First-principles data

When AgEu4As (Cmmm, No. 65) is calculated with rVV10, the energy of formation is -0.53 eV per atom.
When monoclinic copper germanium sulfide (+1% (010) biaxial strain) is calculated with PBEsol, the volume is 18.1 Å³ per atom.
We ran HSEsol on Hf2CoN (Cmcm) (-2.4% uniaxial strain along [010]) and found that its density of states within about 0.2 eV of the Fermi level is 0.326 states/eV per atom, its energy relative to the unstrained cell is 7.060 meV/atom and its uniaxial stress, positive in tension is -7.186 GPa.
When ZrNi2P2 (I4/mmm) is calculated with PBEsol, the density of states within about 0.2 eV of the Fermi level is 0.378 states/eV per atom.
When PtLa2 (I4/mcm, No. 140) is calculated with PET-OMat-S (machine-learned potential) (remark: without LO-TO splitting), the top optical phonon is 116 cm⁻¹.
When MgCaK2F6 (Fm-3m, No. 225) is calculated with PBE0-1/3, the theoretical smallest direct gap is 10.70 eV.
We ran r2SCAN on Ga4InPAs4 (R3m, No. 160) (+1.5% biaxial strain in (0001), no Poisson relaxation) and found that its energy relative to the unstrained cell is 5.498 meV/atom and its mean in-plane stress, positive in tension is 2.428 GPa.
We ran PBEsol on Nb2TaC (P63/mmc, No. 194) and found that its energy of formation is -0.27 eV per atom.
When SnHgK2Te4 (I-42m, No. 121) is calculated with PBEsol, the bulk modulus is 19 GPa.
We ran PET-OMat-S (machine-learned potential) on NbCuCo4 (F-43m) and found that its lowest optical phonon at the zone centre (negative if imaginary) is 96.20 cm⁻¹.
When CuMg2Sr (R3m, No. 160) is calculated with PBEsol, the theoretical band gap is 0.00 eV.
We ran r2SCAN+rVV10 on ZrPt2S2Te4 (P3m1) (at 1.5 GPa) (remark: without LO-TO splitting) and found that its top optical phonon is 302 cm⁻¹.
We ran MACE-MPA-0 (machine-learned potential) on AlNiZnHf (P63mc, No. 186) and found that its volume is 15.4 Å³ per atom.
When ZnSe (R3m) is calculated with r2SCAN, the static permittivity is 9.4. In experiments on ZnSe (F-43m), the static permittivity is 9.2 (300 K).
We ran r2SCAN on Zn6CuMn (P4/mmm, No. 123) (-1% (001) biaxial strain) (remark: doubtful) and found that its energy relative to the unstrained cell is 0.443 meV/atom.
We ran GFN1-xTB (tight binding) on Si2Ge3C (Imm2) (-0.5% biaxial strain in the (001) plane) and found that its theoretical band gap is 0.00 eV.
When YLaMg4 (F-43m, No. 216) (-1.5% (110) biaxial strain) is calculated with MS-PBEl, the volume is 27.0 Å³ per atom.
When SnCdNa2Se4 (I-4, No. 82) is calculated with PBEsol, the energy of formation is -0.70 eV per atom.
When CoGaK2O4 (Pm, No. 6) is calculated with HSE06, the energy of formation is -1.54 eV per atom.
When Zn2SrF6 (C2/m, No. 12) is calculated with MS-PBEl (remark: doubtful: it includes the strain energy of another functional's geometry), the energy of formation is -2.71 eV per atom.
We ran HSE06 on GaAl3In4O12 (P-1, No. 2) (remark: without LO-TO splitting) and found that its top optical phonon is 710 cm⁻¹.
We ran rMS-RPBEl on Au3CsSe2 (P-3m1, No. 164) and found that its volume is 39.0 Å³ per atom. In the lab, it shows a volume of 29.64 Å³/atom (diffraction).
We ran LDA on CoRh3O8 (R-3m) and found that its theoretical band gap is 0.00 eV.
When D019 Co3W (-2% (0001) biaxial strain) is calculated with EAM (force field) (remark: without LO-TO splitting), the top optical phonon is 312 cm⁻¹.
We ran PBEsol+D3(BJ) on Ca2CdCuGa6 (C222) and found that its energy of formation is -0.41 eV per atom.
We ran LDA on GaAuS2 (R-3m, No. 166) and found that its energy of formation is -0.47 eV per atom.
We ran PBEsol on LiMgVO4 (Cmcm) (remark: without LO-TO splitting) and found that its top optical phonon is 910 cm⁻¹.
We ran HSE06 on YAuC2 (Amm2) (remark: doubtful: it includes the strain energy of another functional's geometry) and found that its energy of formation is 0.27 eV per atom.
When AuY2LiO2Te2 (P-4m2, No. 115) (+0.8% [100] uniaxial strain) is calculated with HISS, the volume is 19.7 Å³ per atom.
When Rb2CaCl2Br2 (I4/mmm) is calculated with PBEsol, the theoretical smallest direct gap is 4.503 eV.
When MgZnSi2As4 (I-4) is calculated with PBEsol (remark: doubtful), the static permittivity is 13.7.
When ZrHgCu2Se2Te2 (Fmm2, No. 42) (-1% (100) biaxial strain) is calculated with PET-OMat-S (machine-learned potential), the lowest optical phonon at the zone centre (negative if imaginary) is 29.66 cm⁻¹.